First-principles data

HSE06 hybrid DFT predicts that CsNa2SbSe4 in I-42m has a calculated band gap of 2.73 eV.
r2SCAN meta-GGA gives Co5Ni3 in Cmmm (+2.25% uniaxial strain along [100], other dimensions held) a magnetic moment of 1.40 μB/atom.
HSE06 hybrid DFT gives tetragonal Ni$_4$GaSn$_2$Sb in #139 (remark: doubtful: the k-mesh, or the interpolation on it, may be too coarse) a density of states within about 0.2 eV of the Fermi level of 0.529 states/eV per atom.
HSE06+D3 predicts that monoclinic AlGa$_3$S$_4$Br$_4$ in #8 has a calculated smallest direct gap of 3.582 eV.
MACE-MPA-0 (machine-learned potential) gives monoclinic YSO in #8 a shear modulus (Hill average) of 31.34 GPa, a Young's modulus (Hill average) of 84.22 GPa, a Poisson's ratio (Hill average) of 0.344, a longitudinal speed of sound in a polycrystal of 5.670 km/s, a transverse speed of sound in a polycrystal of 2.767 km/s and an elastic Debye temperature of 349.8 K.
HSE06 hybrid DFT predicts that trigonal SnGeSi$_4$ in #164 (remark: doubtful) has a calculated band gap of 0.29 eV.
HSE06 hybrid DFT predicts that monoclinic Au$_9$Zn$_2$ in #12 (remark: doubtful: it includes the strain energy of another functional's geometry) has a formation energy of -0.11 eV/atom.
SevenNet-l3i5 (machine-learned potential) gives trigonal Cd$_5$HgS$_3$Se$_3$ in #156 a bulk modulus of 49 GPa.
r2SCAN meta-GGA predicts that tetragonal CaFeAuSi$_2$ in #119 (remark: not the ground state; doubtful) has a formation energy of -0.40 eV/atom.
mBEEF predicts that orthorhombic AuCu$_5$Sn$_2$ in #25 (remark: doubtful: it includes the strain energy of another functional's geometry) has a formation energy of -0.06 eV/atom.
DFT (PBEsol) gives orthorhombic Co$_5$Ge$_3$ in #65 ((010)-plane biaxial strain: +1.2%) a lattice constant a of 6.564 Å, a lattice constant b of 7.431 Å, a lattice constant c of 3.740 Å, a density of 9.331 g/cm³, a mean distance to the nearest neighbour of 2.403 Å and a shortest distance from Co to its first shell of neighbours of 2.332 Å.
r2SCAN meta-GGA predicts that tetragonal Cs$_2$PdHgBr$_6$ in #139 (-3% [100] uniaxial strain) has an energy relative to the unstrained cell of 1.897 meV/atom and a uniaxial stress, positive in tension of -0.572 GPa.
r2SCAN meta-GGA predicts that cubic Ti$_6$In$_2$O in #225 has a bulk modulus of 136 GPa.
When unstrained Fe3Ge (Pm-3m) is measured, the net moment is 1.65 μB/atom (by magnetisation measurements). WC predicts that L12 Fe$_3$Ge (-2% [001] uniaxial strain) has a magnetic moment of 1.54 μB/atom.
MACE-MPA-0 (machine-learned potential) gives tetragonal Nb$_2$Co$_2$GaBi in #122 a bulk modulus of 173 GPa.
rVV10 gives orthorhombic C$_3$H$_5$As$_3$O$_8$ in #36 a lowest optical phonon at the zone centre (negative if imaginary) of 21.85 cm⁻¹.
SCAN+rVV10 predicts that rhombohedral Ta$_2$V$_2$C$_3$ in #160 has a density of states within about 0.2 eV of the Fermi level of 0.391 states/eV per atom.
r2SCAN meta-GGA gives orthorhombic Hf$_5$Cr in #65 a density of 12.88 g/cm³, a mean distance to the nearest neighbour of 2.807 Å, a lattice constant a of 4.890 Å, a lattice constant b of 15.11 Å, a lattice constant c of 3.296 Å and a mean distance from the Hf site to its first shell of neighbours of 3.155 Å.
CHGNet 0.3.0 (machine-learned potential) predicts that MgCd2F6 in P-31m has a volume of 13.8 Å³/atom.
HLE17 predicts that Cu4AlInS6 in Cm has a density of states within about 0.4 eV of the Fermi level of 0.568 states/eV per atom.
HSEsol gives monoclinic Nb$_2$W$_2$CN$_2$ in #5 (chemically ordered, C2) a calculated band gap of 0.00 eV.
PET-OMat-S+D3(BJ) (machine-learned potential) gives triclinic C$_6$H$_6$N$_2$O$_2$Te in #2 (1 GPa) a lowest optical phonon at the zone centre (negative if imaginary) of 55.70 cm⁻¹.
MACE-MPA-0 (machine-learned potential) predicts that tetragonal HfAuSiAs in #129 has a volume of 17.7 Å³/atom.
Measurements on CuInS2 (chalcopyrite, I-42d) find a refractive index of 2.6. WC predicts that CuAu-ordered CuInS$_2$ has a reflectance at 589 nm of 25.07 %, a refractive index at 589 nm of 2.791, an extinction coefficient at 589 nm of 0.727, a refractive index at 193 nm of 1.954 and an extinction coefficient at 193 nm of 1.784.
r2SCAN meta-GGA predicts that hexagonal TiSiC$_2$ in #186 has an electron effective mass of 0.41 m_e.
PET-OMat-S (machine-learned potential) predicts that trigonal HgMn$_3$Se$_3$Te in #156 (remark: not the ground state) has a formation energy of -0.28 eV/atom.
DFT (PBEsol) gives hexagonal ZrGe$_2$ in #180 a density of states within about 0.2 eV of the Fermi level of 0.419 states/eV per atom, a shear modulus (Hill average) of 91.63 GPa, a Young's modulus (Hill average) of 220.7 GPa, an elastic constant C11 of 254.0 GPa, an elastic constant C12 of 55.26 GPa and an elastic constant C13 of 44.77 GPa.
DFT-LDA gives orthorhombic VMnIrCo in #47 a lowest optical phonon at the zone centre (negative if imaginary) of 149.4 cm⁻¹.
MS1 predicts that orthorhombic Nb$_2$MoIrO$_8$ in #44 has a formation energy of -2.04 eV/atom.
r2SCAN meta-GGA gives monoclinic CaCoS$_2$O$_8$ in #12 (+0.5% [100] uniaxial strain) a largest spin moment on one atom of 2.730 μB, an energy relative to the unstrained cell of -0.016 meV/atom and a uniaxial stress, positive in tension of 0.361 GPa.
SevenNet-0 (machine-learned potential) gives VPt4Ni3Si4 in Pm a lowest optical phonon at the zone centre (negative if imaginary) of 46.21 cm⁻¹.
MS-PBEl predicts that tetragonal EuAg$_2$GeSi in #107 has a magnetic moment of 1.36 μB/atom.